First-principles data

When Pb4MnSe2Te3 [I4mm] is calculated with HISS (remark: not the ground state), the calculated Eg is 0.95 eV.
As measured, unstrained MgGeO3 (Pbca) has an optical gap of 5.68 eV (polycrystal, 295 K, diffuse reflectance). When MgGeO3 [Pnma, orthorhombic] (in the MgSiO3 lattice) is calculated with mBJ, the calculated Eg is 6.41 eV.